| Crystal | Symmetry | Case | observed | Theory | Remark | Result |
|---|---|---|---|---|---|---|
| ZnN6 | P21/c | - | - | r2SCAN+D3(BJ) | - | shortest distance from Zn to its first shell of neighbours 1.975 Å; longest distance from Zn to its first shell of neighbours 2.034 Å |
| AsCs4PZn | R3m | - | - | HSE06 | - | volume 45.2 Å³/atom |
| PPdRu | P4/nmm | - | - | PBEsol | - | elastic constant C33 284.9 GPa; elastic constant C44 8.88 GPa; Drude plasma energy (mean over directions) 4.319 eV; Drude plasma energy (in the basal plane) 4.536 eV; Drude plasma energy (along c) 3.848 eV; resistivity times mean free path, ρλ (mean over directions) 10.11 10⁻¹⁶ Ω m² |
| AgSn4 | Ccce | - | - | WC | - | volume 25.6 Å³/atom |
| GaInTe3 | Cmc2_1 | +1.5% uniaxial strain along [100] | - | r2SCAN+rVV10 | - | energy relative to the unstrained cell 1.302 meV/atom; uniaxial stress, positive in tension 0.850 GPa |
| AlInTe2 | Cm | - | - | LDA | - | calculated band gap 0.00 eV |
| copper selenophosphate | P-43m | - | Cu3PSe4 (Pmn21): volume 20.45 Å³/atom (diffraction) | HSE06 | - | volume 20.8 Å³/atom |
| cubic cadmium peroxide | Pa-3 | -3.6% biaxial strain in the (110) plane, other dimensions held | - | r2SCAN | - | energy relative to the unstrained cell 30.84 meV/atom; mean in-plane stress, positive in tension -11.89 GPa |
| GeLa2MgO6 | R-3 | +1% uniaxial strain along [11-20] | - | PBEsol+D3(BJ) | - | volume 11.5 Å³/atom |
| CN4Ta2W3 | P3m1 | - | - | r2SCAN+D3(BJ) | - | density of states within about 0.2 eV of the Fermi level 0.363 states/eV per atom |
| MoTa3W4 | P4/mmm | - | - | LAK | - | formation energy -0.08 eV/atom |
| Al6Fe2Mn3Ni | Cmmm | - | - | HSE06 | doubtful: it relaxed to a cell whose proportions differ from the given one's by over 8% | net magnetic moment 1.38 μB/atom |
| CCuS2W2 | P3m1 | - | - | TPSS | - | volume 14.4 Å³/atom |
| shirokshinite (F2KMg2NaO10Si4) | - | -4.5% uniaxial strain along [100] | - | HSEsol | - | calculated band gap 7.16 eV |
| Ta2V3Nb | R-3m | - | - | r2SCAN | - | resistivity from phonons at 300 K (in the basal plane) 85.88 μΩ cm; resistivity from phonons at 300 K (along c) 60.16 μΩ cm; electron-phonon coupling constant λ 0.700; electrons' mean free path at 300 K 1.813 nm |
| BaNi2P2 | I4/mmm | - | - | HSE12 | doubtful: it relaxed to a cell whose proportions differ from the given one's by over 8% | lowest optical phonon at the zone centre (negative if imaginary) -76.15 cm⁻¹ |
| ZnAl2Te4 | P-42m | - | - | PBEsol | - | formation energy -0.40 eV/atom |
| rock-salt tantalum monocarbide | - | +0.8% biaxial strain in the (110) plane | - | HSE06 | - | density of states within about 0.2 eV of the Fermi level 0.253 states/eV per atom; mean Fermi velocity 11.82 10⁵ m/s; energy relative to the unstrained cell 3.091 meV/atom; mean in-plane stress, positive in tension 5.609 GPa |
| CuInLaPd | R3m | on the lattice of LaPtPdIn | - | r2SCAN | - | mean distance to the nearest neighbour 2.781 Å; mean distance from the Cu site to its 10 nearest neighbours 2.958 Å |
| Pb3Zn3Se5Te | P3m1 | - | - | PBEsol | - | formation energy -0.39 eV/atom |
| AlAuNb | P-6m2 | - | - | r2SCAN | - | density 10.40 g/cm³; mean distance to the nearest neighbour 2.672 Å; lattice constant a 4.386 Å; lattice constant c 3.037 Å; shortest distance from Au to another atom 2.532 Å |
| As4NiZr2 | P-4m2 | - | - | HSE12s+SOC | - | density of states within about 0.2 eV of the Fermi level 0.270 states/eV per atom |
| Ge2Ir | I4/mcm | - | - | HSE06 | without LO-TO splitting | highest zone-center phonon frequency 277 cm-1 |
| RbTaOI2Br2 | C2 | - | - | rSCAN | doubtful: it includes the strain energy of another functional's geometry | formation energy -1.68 eV/atom |